Simulation summary

We ran PET-OMat-S (machine-learned potential) on FePTe (P21/c, #14) and found that its volume is 16.7 Å³ per atom.

We ran PBEsol+D3(BJ) on CsNaMgPb (Ama2, #40) (+1.5% uniaxial strain along [001]) and found that its theoretical band gap is 0.00 eV.

We ran vdW-DF-cx on Ni4Co2AuIn3 (Pm, #6) and found that its density of states within about 0.2 eV of the Fermi level is 1.133 states/eV per atom, its spin polarisation near the Fermi level is -55.37 % and its largest spin moment on one atom is 1.774 μB.

We ran rev-vdW-DF2 on Ag3Pd3InSb (Imm2, #44) (-1.2% biaxial strain in the (010) plane) and found that its density of states within about 0.2 eV of the Fermi level is 0.380 states/eV per atom.

When Ti3Sb (Pm-3n) (-0.8% biaxial strain in the (001) plane) is calculated with PET-OMat-S (machine-learned potential), the energy relative to the unstrained cell is 1.229 meV/atom and the mean in-plane stress, positive in tension is -1.423 GPa.

When tungsten triselenide (P4/mbm, #127) is calculated with r2SCAN meta-GGA (remark: doubtful: it includes the strain energy of another functional's geometry), the formation energy is -0.07 eV per atom.

We ran PBEsol+SOC on Sc3CoPt2 (P4/mmm, #123) (at 8 GPa) and found that its density of states within about 0.2 eV of the Fermi level is 0.621 states/eV per atom and its largest orbital moment on one atom, in size is 0.030 μB.

We ran r2SCAN meta-GGA on CeNiAl (P-62m, #189) (remark: doubtful: the average over energy may be far from the value at the Fermi level itself, and can even change the other way) and found that its density of states within about 0.2 eV of the Fermi level is 0.857 states/eV per atom.

When CuNi3S4 (P-43m, #215) is calculated with r2SCAN meta-GGA, the formation energy is -0.30 eV per atom.

We ran DFT-LDA on BaIrPtO6 (P312) (-0.5% biaxial strain in the (0001) plane) (remark: doubtful) and found that its energy relative to the unstrained cell is 0.551 meV/atom and its mean in-plane stress, positive in tension is -1.252 GPa.

When Sc2O3 (P63mc) (at 12 GPa) is calculated with r2SCAN meta-GGA, the volume is 10.8 Å³ per atom. In the lab, Sc2O3 (Ia-3) at ambient pressure shows a volume of 11.80 Å³/atom (diffraction).

When Cu2SiSe3 (Cc, #9) (-1.6% biaxial strain in the (010) plane) is calculated with N12-SX, the theoretical band gap is 1.58 eV.